First-principles data

[evGW0@PBEsol] monoclinic Ba₂BiTaO₆, -0.75% axial strain in the [001] direction: onset of strong absorption (10 per μm) = 4.295 eV, reflectance at 589 nm = 14.77 %, refractive index at 589 nm = 2.249, extinction coefficient at 589 nm = 0.000, refractive index at 193 nm = 2.759, extinction coefficient at 193 nm = 1.425
[PBEsol] Ag5Au2 (space group C2/m), +2% biaxial strain in the (100) plane: volume = 16.9 Å³/atom
[r2SCAN+D3(BJ)] HfO3 (space group Cmcm), -0.5% biaxial strain in the (010) plane: mean electron effective mass = 0.94 m_e
[r2SCAN] Pd₃Al (space group Cmmm): density of states within about 0.2 eV of the Fermi level = 0.479 states/eV per atom
[MACE-MPA-0+D3(BJ) (machine-learned potential)] Sr3TiGeO7 (space group I4mm) (remark: without LO-TO splitting): highest zone-center phonon frequency = 661 cm-1
[LDA] NbRu₂Ni (space group P4/mmm): density of states within about 0.2 eV of the Fermi level = 0.856 states/eV per atom, mean Fermi velocity = 4.222 10⁵ m/s
[rev-vdW-DF2] VPt₂S₃Se₃ (space group Cm), at the lattice parameters of SnPt₂S₃Se₃: net magnetic moment = 0.13 μB/atom
[HSE06] NdAuIn₃ (space group I4mm): density of states within about 0.2 eV of the Fermi level = 0.223 states/eV per atom, spin polarisation near the Fermi level = 4.89 %, largest spin moment on one atom = 3.102 μB
[MS0] Co₂AlSi₂ (space group P3̄m1): formation energy = -0.41 eV/atom
[MS-PBEl] magnesium tetraboride (MgB₄) (space group Pnma), (001) in-plane biaxial strain of +1.2%: mean electron effective mass = 0.45 m_e
[r2SCAN] CsGeH (space group P2₁/m): mean electron effective mass = 0.21 m_e
[PBEsol] NbTa₄PtAl₂ (space group Pm): formation energy = -0.32 eV/atom
[HSE06] Ta₆NbMo₅ (space group Immm): calculated band gap = 0.00 eV
[PBEsol] DyCoAl₂ (space group Cmcm): net magnetic moment = 1.23 μB/atom
[PBEsol] Ru₃Ni₃GeSi₅ (space group P4mm): volume = 12.4 Å³/atom
[PBEsol] silver gallium disulfide (AgGaS₂) (space group P3m1), +3% axial strain in the [112̄0] direction: volume = 18.6 Å³/atom; vs measured: unstrained AgGaS2 (I-42d): volume 21.30 Å³/atom (diffraction)
[PBEsol] In₂GaBP₄ (space group I4̄2m): elastic Debye temperature = 397.5 K
[HSE06] Li₅PO (space group P4/mmm): volume = 10.9 Å³/atom
[mBEEF] FeAu₅Ag₂ (space group I4/mmm): density of states within about 0.2 eV of the Fermi level = 0.710 states/eV per atom, spin polarisation near the Fermi level = -63.74 %, largest spin moment on one atom = 3.321 μB
[PBEsol+D3] C₁₀H₆In₂F₄N₄ (space group C2/m) (remark: doubtful: it includes the strain energy of another functional's geometry): formation energy = -0.25 eV/atom
[PET-MAD-S 1.6 (machine-learned potential)] MgIn₂SnAs₄ (space group P1): shear modulus (Hill average) = 22.94 GPa, Young's modulus (Hill average) = 60.05 GPa, highest zone-centre vibration of the computed cell = 305.1 cm⁻¹, energy relative to the I-42m order = 3.264 meV/atom, Poisson's ratio (Hill average) = 0.309, longitudinal speed of sound in a polycrystal = 4.088 km/s
[RS-DDH] Al₄PAsSb₂ (space group Cm), +3% axial strain in the [001] direction: calculated band gap = 1.33 eV
[r2SCAN] HfVO4 (space group P-421m): volume = 11.1 Å³/atom
[HSE06+D3] elemental chlorine (Cl) (space group Cmce), under 1.5 GPa pressure (remark: without LO-TO splitting): highest zone-center phonon frequency = 554 cm-1; vs measured: Cl (Cmce) at ambient pressure: highest zone-centre phonon 540 cm⁻¹ (15 K, Raman spectroscopy)